HSE run on Ca2Cu2HfS5 (space group C2/m) finished: ΔH_f = -1.54 eV atom⁻¹
r²SCAN run on Ag4In3(AsSe6O24)(SeO4)2 (10-1) surface (space group C2/m) finished: surface energy per unit area = 0.34 J/m^2
r2SCANh run on monoclinic copper germanium sulfide (space group Cc) finished: calculated band-gap energy = 1.16 eV [expt.: band gap = 1.59 eV (exciton photoluminescence)]
r2SCAN+rVV10 run on Y2CuSi (space group Amm2) (remark: the magnetic order is undecided) finished: largest site-resolved magnetic moment = 0.07 μB, magnetization = 0.05 T, spin polarization ratio at the Fermi energy (absolute value) = 39 %, energy by which FM order is favored over the best competing order = 1 meV per magnetic atom
r2SCAN+U run on Sr16RuV7O32 (space group P4/mmm) finished: volume = 13.2 Å³ per atom
an estimate of Ce³⁺'s light (r2SCAN+U ΔSCF and a learned potential's force constants) run on Sr3B2S6 (space group C2/c) finished: estimated ΔE_Stokes(Ce³⁺) = 0.20 eV, estimated bandwidth of each component of the Ce³⁺ emission doublet at room temperature = 174 meV
an estimate of Ce³⁺'s light (r2SCAN+U ΔSCF and a learned potential's force constants, scaled to measurement) run on Ca10Si3O12(SO4)3F2 (space group P-6) finished: estimated Ce³⁺ 5d→4f emission energy = 2.92 eV
r²SCAN run on LiPd4Au4 (space group I4/mmm), (301) surface finished: E_ads of OH (r2SCAN) = 0.15 eV, E_ads of OOH (r2SCAN) = 3.63 eV, OH adsorption energy minus OOH adsorption energy with the r2SCAN meta-GGA functional = -3.478 eV
HSE run on Gd7Ni8TiO16 (space group P-1) (remark: the magnetic order is undecided) finished: magnetic moment per atom = 1.31 Bohr magnetons per atom
r2SCANh run on YSc7In24S48 (space group R3) finished: ΔH_f = -1.12 eV atom⁻¹
r²SCAN run on CaCu3MnRu3O12 (space group R-3) finished: magnetic moment per atom = 0.30 Bohr magnetons per atom
HSE run on thortveitite-type indium germanate (space group C2/m) finished: magnetic moment per atom = 0.00 Bohr magnetons per atom
r²SCAN run on ThNi5 (space group P6/mmm) finished: bulk modulus B_0 = 173 GPa
r²SCAN run on CaMg4Au2 (701) surface (space group P42/mnm) finished: WF = 3.40 eV
BEEF-vdW, on RPBE's structures run on Zr3Al3C5 (0001) surface (space group P63/mmc) finished: CO adsorption energy (BEEF-vdW) = -1.44 eV
HSE run on CaSiF6 (space group R-3) finished: ΔH_f = -3.67 eV atom⁻¹ [expt.: CaSiF6 (tetragonal): formation enthalpy = -2824 kJ/mol (298.15 K)]
HSE run on SrNb2O4 (space group Pbcm) (remark: without LO-TO splitting) finished: highest optical phonon frequency at Γ = 719 cm-1
r²SCAN run on Sr(NO3)2 (strontium nitrate) (space group Pa-3), (221) surface finished: surface energy per unit area = 0.33 J/m^2
rev-vdW-DF2 run on Ne63F (space group Fm-3m) finished: mass per unit volume = 1.53 g/cc, E_compound − E_competing phases = 22 meV per atom, D(E_F) = 0.24 per eV per atom
r2SCAN+rVV10 run on Sb2S3 (antimony trisulfide) (space group P21/c) finished: bulk modulus B_0 = 20 GPa [expt.: Sb2S3 (Pnma): bulk modulus = 26.9 GPa]
r²SCAN run on BaPt2Ga3 (110) surface (space group Cmcm) finished: surface energy per unit area = 0.80 J/m^2
r²SCAN run on Na2MgGeO4 (space group I-4) finished: mass per unit volume = 3.28 g/cc, E_compound − E_competing phases = 15 meV per atom, atomisation energy per atom = 4.57 eV atom⁻¹
the study of adsorption in HSE06+D4 (starting from r2SCAN's structures) run on cubic perovskite KPaO3 (100) surface finished: HSE06-D4 adsorption energy of CO = -0.44 eV
r2SCAN+rVV10 run on Nb4CuSi (space group P4/mcc) finished: magnetic moment per atom = 0.00 Bohr magnetons per atom